## molybdenum trioxide, 2D form, +3% biaxial strain in its plane
DFT (PBEsol) results
mean electron mass: 0.95 electron masses

## KF (Fm-3m), +0.5% uniaxial strain along [111]
GW (G0W0 from LDA) results
computed smallest direct gap: 10.17 eV
experimental value: unstrained KF (rock-salt, Fm-3m): band gap = 11.0 eV (approximate)

## InPS4 (I-4), -3% uniaxial strain along [001]
PBE0@PBE results
computed smallest direct gap: 4.239 eV
experimental value: unstrained InPS4 (I-4): band gap = 3.44 eV

## Y2Se2Te, 2D form
DFT (PBEsol) results
electron affinity: 4.86 eV

## cesium silver antimony chloride (P4/mmm, tetragonal)
DFT (PBEsol) results
energy of formation: -1.29 eV per atom

## Ca2As (Fm-3m, cubic)
PBE+D3 results
volume: 27.9 Å³ per atom

## GeInSbTe4, 2D form
DFT-LDA results
remark: doubtful
ionization potential: 5.48 eV

## zinc-blende cadmium telluride
rev-vdW-DF2 results
Poisson's ratio (Hill average): 0.353
longitudinal speed of sound in a polycrystal: 3.103 km/s
transverse speed of sound in a polycrystal: 1.478 km/s
elastic Debye temperature: 149.6 K
experimental value: Poisson's ratio = 0.41 (zincblende), longitudinal speed of sound = 3.35 km/s (zincblende), transverse speed of sound = 1.7 km/s (zincblende, 300 K), Debye temperature = 158 K (from elastic constants, from measured elastic constants)

## Hf2ZrMoN4 (P3m1, trigonal), +0.8% uniaxial strain along [11-20]
DFT (PBEsol) results
mean transverse strain: -0.180 %

## LiGaC (P63/mmc)
MS2 results
mean electron mass: 0.26 electron masses

## ordered Mg0.5Zn0.5Se (R3m, rhombohedral), +0.75% biaxial strain in the (0001) plane
HSE06@PBE results
computed band gap: 2.71 eV

## RhCoCuNi (Pmm2), Pmm2 order with 100% unlike pairs
AM05 results
density of states within about 0.4 eV of the Fermi level: 1.279 states/eV per atom
spin polarisation near the Fermi level: -52.93 %
largest spin moment on one atom: 1.897 μB

## PtCu6 (R-3m, rhombohedral)
PET-OMat-S (machine-learned potential) results
energy of formation: -0.03 eV per atom

## TaSi5C6 (P3m1, trigonal), +1% biaxial strain in the (0001) plane
r²SCAN+rVV10 results
density of states within about 0.4 eV of the Fermi level: 0.151 states/eV per atom

## cobalt monogermanide (Pnma, orthorhombic)
MACE-MPA-0 (machine-learned potential) results
energy of formation: -0.23 eV per atom

## CLYC (CLYC), +1% biaxial strain in the (110) plane, other dimensions held
DFT (PBE) results
mean distance to the nearest neighbour: 2.876 Å
shortest distance from Y to its first shell of neighbours: 2.653 Å
longest distance from Y to its first shell of neighbours: 2.653 Å